Cs2AgVS4 (Fddd), Ti substituting for V, 1 in 4; r²SCAN (remark: doubtful); total spin magnetic moment of the cell: 0.984 μB
Co2B (I4/mcm); MGGAC; N(E) within ~0.4 eV of E_F: 0.579 states/eV per atom; electron spin polarization in an energy window around E_F: -59.96 %; maximum local spin moment: 1.480 μB; vs measured: ordered moment = 0.76 μB (tetragonal I4/mcm, for Co, magnetization)
Y8GeAs4S3 (R-3m), Al substitutional on As (Al_As) (site 2 of 2), 1 in 8; PET-OMat-S (machine-learned potential); substitution energy E_sub: 3.39 eV
NiOsAl4B4 (P4/m); r²SCAN; theoretical density: 6.597 g/cm^3; mean nearest-neighbour distance: 2.066 angstrom; unit-cell parameter a: 5.590 angstrom; cell parameter along the c axis: 3.223 angstrom; average distance d_avg from Ni to the 4 nearest atoms: 2.252 angstrom; average distance d_avg from Os to the 4 nearest atoms: 2.284 angstrom
Ni4Cu3 (I4/mmm), (100)-oriented surface, 3.7 Å film; EAM (force field); surface energy σ: 2.94 J/m2
Ba2Pt6AlP (R-3m); MACE-MPA-0 (machine-learned potential); Hill-averaged shear modulus G_H: 32.46 GPa; E_VRH: 88.00 GPa; second-order elastic constant C11: 154.8 GPa; second-order elastic constant C12: 80.14 GPa; second-order elastic constant C13: 79.61 GPa; second-order elastic constant C33: 130.1 GPa
TaW2MoSe8 (Cm), Te substituting for Se (site 8 of 8), 3.12% Te; optB88-vdW; N(E) within ~0.4 eV of E_F: 0.262 states/eV per atom
Sc6MoO12 (R-3), Mn substituting for Sc, 1 in 18; PBEsol; total spin magnetic moment of the cell: 4 μB; maximum local spin moment: 3.217 μB
CoCuAl5 (R3m), (11-20)-oriented surface, 5.6 Å film; MACE-MPA-0 (machine-learned potential); surface energy σ: 1.18 J/m2
K2Ni3Se4 (Fddd), (010) surface, 7.8 Å film; HSE06; theoretical energy gap: 0.00 eV
ordered BaSe0.5Te0.5 (Pmmn), (010)-oriented surface, 10.2 Å film; LDA; theoretical direct gap E_g,dir: 2.013 eV
BeCu2Cl4 (I-42m); PBEsol; unit-cell parameter a: 5.327 angstrom; cell parameter along the c axis: 9.634 angstrom; theoretical density: 3.376 g/cm^3; mean nearest-neighbour distance: 2.107 angstrom; average distance d_avg from Cu to the 4 nearest atoms: 2.295 angstrom
Ti3Co2Cu (P4/mmm), (110)-oriented surface, 8.3 Å film; SOGGA; work function Φ: 3.99 eV
paramontroseite VO2, (100)-oriented surface, 18.5 Å film; HSE06; magnetic moment per atom: 0.33 μB per atom
Ti3Nb2Al2 (R-3m); LDA; theoretical energy gap: 0.00 eV
GaSiTe4 (I-4), Ge substitutional on Ga (Ge_Ga), 1 in 8; r2SCAN+SOC; N(E) within ~0.4 eV of E_F: 0.549 states/eV per atom
InGeBr3 (R-3); PBEsol; unit-cell parameter a: 7.140 angstrom; cell parameter along the c axis: 22.18 angstrom; theoretical density: 4.346 g/cm^3; mean nearest-neighbour distance: 2.839 angstrom; minimum interatomic distance: 2.760 angstrom
Mg2In3MnS8 (R-3m), neutral S interstitial, 28-atom cell; r²SCAN; maximum atomic displacement in the host lattice: 0.953 angstrom
KRb3Li4Te4 (I4mm); r²SCAN; electron effective mass m*: 0.26 m₀
Ba2HfO4 (I4/mmm), (001)-oriented surface, 6.7 Å film; r2SCAN+D3(BJ); ionisation energy: 3.77 eV
TaW2Mo3 (P4/mmm), neutral vacancy on the W sublattice (V_W), 24-atom cell; HSE06; N(E) within ~0.4 eV of E_F: 0.528 states/eV per atom
Ta2Ru (P-3m1), Pt substitutional on Ru (Pt_Ru), 1 in 12; BEEF-vdW; N(E) within ~0.4 eV of E_F: 0.642 states/eV per atom
PtPd2Al (Fmmm), Pb substitutional on Al (Pb_Al), 1 in 8; PBEsol; N(E) within ~0.4 eV of E_F: 0.579 states/eV per atom
GeSi3C3Sn (Pm), Bi substituting for Sn, 1 in 4; r²SCAN; substitution energy E_sub: 1.38 eV
Na2CdSnCl6 (R3); HSE06; theoretical widest band gap in the vicinity of the Fermi level: 3.752 eV; theoretical highest occupied to lowest unoccupied eigenvalue gap: 3.752 eV
Nb4AlC3 MAX phase, Li substitutional on Nb (Li_Nb) (3-fold site), 4.17% Li; PBEsol; N(E) within ~0.4 eV of E_F: 0.289 states/eV per atom
YNi4As2 (P42/mnm); PBEsol; theoretical energy gap: 0.00 eV
SrPdAl3, (100) thin film, about 13 Å thick, with Sn for the outermost Al; mBEEF; work function Φ: 4.03 eV
LaSc2Al2 (P4/mbm), (100) surface, 17.0 Å film; SevenNet-l3i5 (machine-learned potential); surface energy σ: 1.14 J/m2
CrFeSb4 (P2/m), (110)-oriented surface, 11.1 Å film; HSE06; theoretical energy gap: 0.00 eV
ordered Li2TlI0.5Cl2.5 (I-42m); HISS; Hill-averaged shear modulus G_H: 8.15 GPa; E_VRH: 21.67 GPa; highest zone-center phonon frequency of the computed cell: 425.1 cm-1; energy relative to the composition-weighted average of Li2TlI3 and Li2TlCl3 in their P-4m2 forms: 30.11 meV/atom; ν_VRH: 0.329; longitudinal sound velocity v_l (polycrystalline): 2.799 km/s
ordered CdS0.25Se0.5Te0.25 (I-42m); r²SCAN; atomic volume: 29.4 A^3/atom